Simulation summary

Heusler Cu2ZrAl in Fm-3m | PBEsol | a 6.172 Å; vs measured: a = 6.216 Å
dissociation of adsorbed WCl into adsorbed W and Cl on Si-terminated tetragonal WSi2(112) | RPBE//rev-vdW-DF2 | forward barrier E_a,fwd, referenced to the adsorbed reactant 1.49 eV